Calculated properties

With PET-MAD-S 1.6 (machine-learned potential), we obtain for MoN (space group P63mc) (at 10 GPa, started as wurtzite) a V/N of 11 Å³/atom. Calculations on monoclinic IrPtSi2 (iridium platinum silicide) (space group P21/m, #11) (-1.5% biaxial strain parallel to (100)) with PBEsol yield a V/N of 14 Å³/atom. Calculations on orthorhombic ordered Ta0.5Nb0.5MoAl6 (space group Pmmm, #47) (-1.2% [100] uniaxial strain) with r2SCAN yield a V/N of 15 Å³/atom. With PET-MAD-S 1.6 (machine-learned potential), we obtain for Ge2SiC (space group Cm) (+4.5% uniaxial strain along [001]) a V/N of 16 Å³/atom. With SevenNet-l3i5 (machine-learned potential), we obtain for Al3As2Sb (space group I-4m2) (I-4m2 order) a V/N of 26 Å³/atom. Calculations on Li3Cd (space group Fm-3m) (+1.5% uniaxial strain along [111]) with LDA yield a V/N of 16 Å³/atom. Calculations on galena (PbS) (space group Fm-3m, #225) with r²SCAN+rVV10 yield a V/N of 26 Å³/atom. Measurements on it find a volume of 26.15 Å³/atom (diffraction). Calculations on rhombohedral Li8GeO6 (space group R-3, #148) with SevenNet-l3i5 (machine-learned potential) yield a V/N of 8 Å³/atom. In experiments on Li8GeO6 (P63cm), the volume is 9.37 Å³/atom (diffraction). With PET-MAD-S 1.6 (machine-learned potential), we obtain for orthorhombic Ta2MoCN2 (space group Amm2, #38) a V/N of 11 Å³/atom. Calculations on AgAlO2 (space group P4/mmm) with PBE+D3(BJ) yield a V/N of 12 Å³/atom. As measured, AgAlO2 (P63/mmc) has a volume of 11.09 Å³/atom (diffraction). With GFN1-xTB (tight binding), we obtain for zinc-blende Si0.5Ge0.5 (+1.2% biaxial strain parallel to (110)) a V/N of 24 Å³/atom. Calculations on WS2 (space group P63/mmc) (-1% uniaxial strain along [11-20]) with PBE+D3(BJ) yield a V/N of 17 Å³/atom. When unstrained WS2 (P63/mmc) is measured, the volume is 17.68 Å³/atom (diffraction). Calculations on monoclinic TiSn3S6Se2 (space group Cm, #8) (+1.2% biaxial strain parallel to (001)) with PET-MAD-S 1.6+D3(BJ) (machine-learned potential) yield a V/N of 24 Å³/atom. Calculations on hexagonal ZnTe (zinc telluride) (space group P63mc, #186) with MACE-MPA-0 (machine-learned potential) yield a V/N of 30 Å³/atom. Experiment gives ZnTe (F-43m) a volume of 28.22 Å³/atom (diffraction). With SevenNet-l3i5 (machine-learned potential), we obtain for GdFeO3-type SrRuO3 a V/N of 13 Å³/atom. Experiment gives it a volume of 12.08 Å³/atom (diffraction). With PBEsol, we obtain for Na (space group Im-3m) a V/N of 36 Å³/atom. Measurements on it find a volume of 37.98 Å³/atom (78 K, diffraction).